Computed values

[rVV10] BiSbSe₂Te (Cm, monoclinic): mean atomic volume = 31.0 Å³/atom
[r2SCAN+D3(BJ)] SiSeS (P2/m): mean atomic volume = 19.9 Å³/atom
[PBEsol] Sn₂Pb₅Si (R3m, rhombohedral): mean atomic volume = 36.7 Å³/atom
[HSEsol] PdAu₂Zn (I4̄m2, tetragonal): mean atomic volume = 15.5 Å³/atom
[LDA] MoPd (Pmma, orthorhombic): mean atomic volume = 14.3 Å³/atom
[PET-MAD-S 1.6 (machine-learned potential)] cubic TaC, +3% uniaxial strain along [111]: mean atomic volume = 11.2 Å³/atom [experiment: unstrained TaC (Fm-3m): volume = 11.04 Å³/atom (diffraction)]
[HSE06] Ba5Te3SSe (Cm): mean atomic volume = 39.9 Å³/atom
[r²SCAN] Nb₄Mo₃Pt (Pmmm, orthorhombic), +3% biaxial strain in the (001) plane: mean atomic volume = 17.2 Å³/atom
[PBEsol] YTeF (C2/m, monoclinic): mean atomic volume = 23.6 Å³/atom
[rVV10] AlClBrI (P2₁/m, monoclinic): mean atomic volume = 34.5 Å³/atom
[PBEsol] Cu2GaAlTe4 (I-4): mean atomic volume = 26.8 Å³/atom
[LDA] Ca₄S₃Se (P4/mmm, tetragonal), at 1.5 GPa: mean atomic volume = 22.1 Å³/atom